Computed values

PtNi3Al4 [P4/mmm], under uniaxial strain of -4.5% in the [110] direction by DFT (PBEsol) → computed band gap 0.00 eV
4H-SiC [P6_3mc] by DFT-LDA → volume 10.1 Å³/atom [experiment: SiC (R3m): volume 10.33 Å³/atom (diffraction)]
CoNiSnSi [P4mm] by PBEsol+SOC → mean Fermi velocity 3.459 10⁵ m/s
ZrSSe [P-3m1] by PBE+D3(BJ) → density 4.859 g/cm³, mean distance to the nearest neighbour 2.621 Å, lattice constant a 3.683 Å, lattice constant c 11.77 Å, mean distance from the Zr site to its 6 nearest neighbours 2.621 Å
Pb2HfSnO6 [Pmm2] by optB88-vdW → electron effective mass 0.45 m_e
ordered Si0.5Ge0.5 [Pm], +2% biaxial strain parallel to (001), zero out-of-plane strain by GFN1-xTB (tight binding) → energy relative to the unstrained cell 9.936 meV/atom, mean in-plane stress, positive in tension 3.245 GPa
In2Ga2AlP5 [C222] by MS2 (remark: doubtful: it includes the strain energy of another functional's geometry) → formation energy -0.38 eV/atom
TaNbCN [P3m1] by PET-MAD-S 1.6 (machine-learned potential) (remark: without LO-TO splitting) → highest zone-center phonon 703 cm-1
LaYO3 [P3m1] by DFT (PBEsol) (remark: without LO-TO splitting) → highest zone-center phonon 492 cm-1
CoBi [P6_3/mmc] by r2SCAN meta-GGA → volume 18.5 Å³/atom
PbLa2TiO6 [R-3], P = 4.5 GPa by PET-MAD-S 1.6+D3(BJ) (machine-learned potential) → volume 14.1 Å³/atom
CaZrMn2Co2 [Imm2], (001) plane strained biaxially by +1% by DFT (PBEsol) → volume 14.5 Å³/atom